GGA-PBE run on zincblende HfC finished: volume = 16.0 Å³/atom
GGA-PBEsol run on tetragonal HfZrO4 (space group P-4m2), uniaxial strain ε = +1.6% along [001] finished: calculated band gap = 4.28 eV
GGA-PBE run on wurtzite ZnS (space group P63mc), strained +3.6% in shear between [11-20] and [1-100] finished: mean distance to the nearest neighbour = 2.351 Å, shortest distance from S to its first shell of neighbours = 2.351 Å, longest distance from S to its first shell of neighbours = 2.366 Å
r2SCAN meta-GGA run on RuPtNi6 (space group Pmm2) (remark: doubtful: it includes the strain energy of another functional's geometry) finished: formation energy = 0.04 eV/atom
GGA-PBEsol run on orthorhombic MgZnP2C2 (space group Pmm2) finished: formation energy = 0.25 eV/atom
GGA-PBE run on orthorhombic tridymite (SiO2) (space group C2221), +2.4% biaxial strain in the (001) plane finished: lattice constant a = 5.169 Å, lattice constant b = 9.137 Å, lattice constant c = 8.402 Å, density = 2.011 g/cm³, mean distance to the nearest neighbour = 1.621 Å, shortest distance from Si to its first shell of neighbours = 1.616 Å; vs measured: SiO2 (C2221): a = 5.034, b = 8.755, c = 8.212 Å (diffraction, on the paper's own axes); unstrained SiO2 (α-tridymite, C2221): density 2.26 g/cm³ (natural mineral)
r2SCAN+rVV10 run on hexagonal B2NAs (space group P-6m2) finished: volume = 13.5 Å³/atom
RPBE run on tetragonal La2CoHfO6 (space group P4/mmm) (remark: doubtful) finished: net magnetic moment = 0.05 μB/atom
optB88-vdW run on α-GeTe (space group R3m) finished: formation energy = -0.14 eV/atom; vs measured: formation enthalpy -7.8 kcal/mol, or -0.169 eV/atom (298 K)
r2SCAN meta-GGA run on AlB2N3 (space group Cmc21), +1.6% biaxial strain in the (010) plane finished: calculated band gap = 5.28 eV
r2SCAN meta-GGA run on tetragonal SrCaO2 (space group P4/mmm) (remark: doubtful) finished: mean electron effective mass = 0.55 m_e
DFT-LDA run on trigonal MgZnSe2 (space group P3m1) finished: mean electron effective mass = 0.12 m_e